formula; symmetry; expt.; theory; mean atomic volume [A^3/atom]
monoclinic mercuric sulfate; C2/c; HgSO4 (Pmn21): volume 12.65 Å³/atom (diffraction); r2SCANh; 13.5
cubic potassium hexafluorogallate; Fm3̄m; volume 16.26 Å³/atom (diffraction); DFT-HSE06; 16.9
Rb2CoMnO4; I-4; -; DFT-r2SCAN; 16.0
trigonal NaMnZnSb₂; P3m1; -; DFT-r2SCAN; 25.9
antiperovskite Sr₃SbN; -; -; DFT-PBE; 28.2
hexagonal NiMnS₂; P6₃mc; -; DFT-r2SCAN; 15.4
hexagonal ZrTiTaB₆; P6₃/mmc; -; DFT-r2SCAN; 9.3
monoclinic Cs₂ScGaS₄; C2; -; DFT-HSE06; 34.0